Calculated properties

RbBiGeS4 (P21/c) was studied in rev-vdW-DF2, where its mean atomic volume equals 27.1 Å³/atom. In experiments on RbBiGeS4 (P21/c), the volume is 27.41 Å³/atom (153 K, diffraction). KBH4 (P42/nmc) was studied in PBE+D3, where its mean atomic volume equals 11.7 Å³/atom. In experiments on KBH4 (P42/nmc), the volume is 12.01 Å³/atom (diffraction). Within an optimally tuned hybrid, VNa<sub>3</sub>B<sub>6</sub>O<sub>13</sub> (P2<sub>1</sub>2<sub>1</sub>2<sub>1</sub>) (based on the r2SCAN crystal structure) is found to have a calculated band gap E<sub>g</sub> of 6.61 eV. Within BLYP, B<sub>4</sub>C (Cm) is found to have a static dielectric constant κ of 7.7. Experimentally, B4C (rhombohedral, R-3m) has a static permittivity of 10. Within revPBE+D3, ferroselite (FeSe<sub>2</sub>) is found to have an a of 4.719 Å, a b lattice parameter of 5.694 Å and a cell parameter along the c axis of 3.540 Å. When it is measured, a = 4.8, b = 5.782, c = 3.583 Å (diffraction, on the paper's own axes). Within PET-OMATPES (a learned potential that was trained on r²SCAN), at its own relaxed structure and not DFT's, ferberite (WFeO<sub>4</sub>) is found to have a mean atomic volume of 10.8 Å³/atom. Experiment gives it a volume of 11.31 Å³/atom (diffraction). geikielite (TiMgO<sub>3</sub>) was studied in DFT-PBE, where its elastic constant C<sub>33</sub> equals 255 GPa, its elastic constant C<sub>44</sub> equals 72.9 GPa and its elastic constant C<sub>66</sub> equals 90.1 GPa. GdScO3 (Pnma) was studied in DFT-PBE, where its mean atomic volume equals 12.8 Å³/atom. In experiments on it, the volume is 12.47 Å³/atom (diffraction). Ti<sub>10</sub>SrBa<sub>9</sub>O<sub>30</sub> (P4) was studied in r²SCANh, where its calculated band gap E<sub>g</sub> equals 3.09 eV. Within r²SCAN-L, AlB2-type MgB<sub>2</sub> is found to have a ΔH<sub>f</sub> of -0.19 eV per atom. In experiments on MgB2 (P6/mmm), the formation enthalpy is -51.5 kJ/mol (calorimetry). CoLuC<sub>2</sub> (Amm2) was studied in DFT (r2SCAN), where its atomisation energy per atom equals 6.44 eV per atom. Within DFT (r2SCAN), Dy<sub>2</sub>Ba<sub>3</sub>P<sub>4</sub>S<sub>16</sub> (Pbcn) (remark: 4f levels left out) is found to have a calculated band gap E<sub>g</sub> of 2.74 eV.